PBE+D3(BJ) run on VLaTe4 (space group P2/m, no. 10) finished: magnetic moment = 0.24 μB per atom
rigid-ion Morse (force field) run on ordered Ba0.5Sr0.5ZrO3 (space group R3m, no. 160) (remark: doubtful; without LO-TO splitting) finished: top zone-centre optical mode = 956 cm-1
PBEsol run on defect chalcopyrite zinc thiogallate finished: formation energy per atom = -0.75 eV per atom
LDA run on MgSi2O4 (space group Imma) finished: formation energy per atom = -2.63 eV per atom
LAK run on Ti2WMoAl12 (space group I4/mmm) (remark: doubtful: it includes the strain energy of another functional's geometry) finished: formation energy per atom = -0.37 eV per atom
PBE run on B2NP (space group R3m), +1% biaxial strain in the (0001) plane finished: lowest optical-branch frequency at the BZ center (negative for an imaginary mode) = 295.8 cm-1
PBEsol run on ordered Cd0.25Zn0.75S (space group P3m1, no. 156), -2.4% axial strain in the [1-100] direction finished: average transverse strain = 0.753 %
GFN1-xTB (tight binding) run on WMoS4 (space group P-6m2), +1% biaxial strain in the (0001) plane finished: strain energy per atom = 2.277 meV/atom, average in-plane stress (σxx + σyy)/2 (tensile > 0) = 2.073 GPa
rev-vdW-DF2 run on MoSeTe (space group R3m, no. 160) finished: harmonic average of the effective mass of holes over crystal directions = 1.156 m_e
MEAM (force field) run on NiCoMn2 (space group P2/m, no. 10), +1.2% isotropic strain within the (001) plane finished: strain energy per atom = 2.968 meV/atom, average in-plane stress (σxx + σyy)/2 (tensile > 0) = 3.317 GPa
PBEsol run on CoBaSO (space group Cmcm, no. 63), magnetic ordering: ferromagnetic finished: electronic density of states near the Fermi level (within about 0.4 eV) = 0.670 states/eV per atom, highest spin moment of any atom = 2.197 μ_B [measured: CoBaSO (Cmcm): ordered moment 2.75 μB (for Co, at 3.5 K, by neutron diffraction, on a powder)]
PBE run on ordered Ge2.5Si0.5N4 (space group I-4, no. 82) finished: atomic volume = 11.3 Å³/atom